Computed values

At the GGA-PBEsol level, PbGaF5 [C2/c] shows a mean atomic volume of 16.0 Å³ per atom. According to SevenNet-l3i5 (machine-learned potential), RuNi6Cu5 [Immm] has an incompressibility of 174 GPa. According to HSE, Cd3Zn3SSe5 [P3m1] has a theoretical minimum vertical band gap of 1.666 eV and a harmonic mean of the directional hole effective masses of 0.402 m0. According to r²SCAN, Sc5SiSe4S [C2/m] (-3% biaxial strain parallel to (001)) has a longest center-to-vertex distance in the Si coordination polyhedron of 2.665 Å and an out-of-plane strain ε⊥ for the (001) orientation of 1.566 %. According to SevenNet-0+D3(BJ) (machine-learned potential), K2S3 [Cmc21] (remark: doubtful: it relaxed to a cell whose proportions differ from the given one's by over 8%) has a mean atomic volume of 25.9 Å³ per atom. In the lab, it shows a volume of 27.08 Å³/atom (diffraction). According to GGA-PBEsol, Sc3SbTe2 [C2/m] (ordered variant in C2/m) has a density of electronic states g(E) within roughly 0.4 eV on either side of the Fermi level of 0.602 states/eV per atom and an energy difference ΔE with respect to the Immm ordered configuration of -0.057 meV per atom. According to HSE, La2Zn3Si [Fmmm] has a theoretical band gap of 0.00 eV. According to PBEsol+SOC, FeNi7B4 [Cmm2] has a magnetic moment of 0.17 μB per atom. According to EAM (force field), Fe4PtNi3 [C2/m] has a lowest Γ-point phonon frequency excluding acoustic modes (imaginary reported as negative) of 89.47 cm^-1. According to PET-OMAD-S (machine-learned potential), SrScAuSe3 [P21/m] has a lowest Γ-point phonon frequency excluding acoustic modes (imaginary reported as negative) of 32.20 cm^-1. At the vdW-DF-cx level, Ga5N2PAs2 [R3m] (-2.4% biaxial strain parallel to (0001)) shows a theoretical band gap of 0.00 eV. According to MACE-MPA-0 (machine-learned potential), Dy6Al2O [Fm-3m] has an incompressibility of 67 GPa.